Calculated properties

compound & symmetry & system & functional & remark & result & observed \\
\hline
CdMg3S3Te & #156 & - & PET-OMAD-S (machine-learned potential) & - & bulk modulus 50 GPa & - \\
TaW3GeSi7 & #8 & - & PET-OMAD-S (machine-learned potential) & - & volume 14 Å³ per atom & - \\
Cd6S2SeTe3 & Cm & +2% biaxial strain in the (001) plane, other dimensions held & PET-MAD-S 1.6 (machine-learned potential) & - & energy relative to the unstrained cell 7.164 meV/atom; mean in-plane stress, positive in tension 1.801 GPa & - \\
copper diphosphide (CuP2) & #14 & - & SevenNet-l3i5+D3(BJ) (machine-learned potential) & - & volume 15 Å³ per atom & volume 16.14 Å³/atom (diffraction) \\
Ba2CuTeO6 & #87 & on the lattice of Sr2CuTeO6 & LDA & - & calculated band gap 0.0 eV & - \\
TaTe2 & - & sheet & WC & - & density of states within about 0.2 eV of the Fermi level 0.687 states/eV per atom & - \\
Cd2InAl3O8 & Cm & +4.5% biaxial strain in the (001) plane, other dimensions held & PBEsol & - & energy relative to the unstrained cell 48.84 meV/atom; mean in-plane stress, positive in tension 14.03 GPa & - \\
MnNi2V3O9 & #36 & - & r²SCAN & - & largest spin moment on one atom 3.750 μB & - \\
CaPd2P2 & #139 & - & LDA & - & density of states within about 0.2 eV of the Fermi level 0.354 states/eV per atom & - \\
InSc5N6 & #8 & - & PET-OMAD-S (machine-learned potential) & - & shear modulus (Hill average) 71.55 GPa; Young's modulus (Hill average) 186.6 GPa; Poisson's ratio (Hill average) 0.304; longitudinal speed of sound in a polycrystal 7.617 km/s; transverse speed of sound in a polycrystal 4.039 km/s; elastic Debye temperature 566.3 K & - \\
MgZn3O4 & #160 & -1.5% biaxial strain in the (10-10) plane & PBE & - & hole mass (harmonic mean over directions) 0.582 m_e; energy relative to the unstrained cell 3.404 meV/atom; mean in-plane stress, positive in tension -2.791 GPa & - \\
CdZnTe2 & #156 & -1% biaxial strain in the (0001) plane & bond-order (force field) & - & lowest optical phonon at the zone centre (negative if imaginary) 61.79 cm⁻¹ & - \\
BiSi2NbO8 & #119 & +1.5% uniaxial strain along [001] & PBEsol & - & volume 12 Å³ per atom & - \\
Nb2RhCoAl4 & R-3m & at 12 GPa & PBE & - & lattice constant a 4.293 Å; lattice constant c 20.99 Å; density 6.776 g/cm³; mean distance to the nearest neighbour 2.597 Å; mean distance from the Nb site to its 14 nearest neighbours 2.802 Å & - \\
La7Ir3 & #186 & - & optB86b-vdW & - & density of states within about 0.4 eV of the Fermi level 1.109 states/eV per atom & - \\
P4SeS5 & #8 & at 1 GPa & PET-MAD-S 1.6+D3(BJ) (machine-learned potential) & without LO-TO splitting & highest zone-center phonon frequency 456 cm⁻¹ & - \\